Calculated properties

Crystal  Symmetry  Case  measured  Theory  Average volume per atom [Å³/atom]
Cu4InSn  F-43m  -  -  DFT-HSE06  15.4
cerium dicarbide  I4/mmm  -  volume 16.21 Å³/atom (diffraction)  DFT-r2SCAN  14.9
BeCd3S2Se2  R3m  ε_biax = +0.5% in the (10-10) plane  -  DFT-PBEsol  23.6
Pt2Ta5Ti  P-4m2  -  -  EAM (force field)  18.0
ScZr3  P-6m2  -  -  PET-OMat-S (machine-learned potential)  23.6
Cd2Rb2SnTe4  C2/m  -  -  DFT-PBEsol  35.2
AlMn4Tl  Cmmm  -  -  r²SCAN+rVV10  12.8
CsNa2Sb  R3m  -  -  MACE-MPA-0 (machine-learned potential)  44.5
BaGa2O4  Ama2  -  -  DFT-PBEsol  15.6
AsCaCu  P4/nmm  -  -  OFR2  18.9
Br3Cl2In2Tl3  Cm  ε_biax = +2.4% in the (001) plane  -  DFT (LDA)  32.0
BaTaNO2  P4mm  -  -  DFT-PBEsol  13.9
Ti2PdN  R-3m  -  -  PET-OMat-S (machine-learned potential)  12.9
HgPb4S2Se3  R3m  -  -  DFT-HSE06  35.6
AlCo6In2Zr3  Immm  -  -  DFT-PBEsol  14.4
Al2AsSb  I-42d  ε_biax = +2.4% in the (001) plane  -  DFT-PBEsol  26.5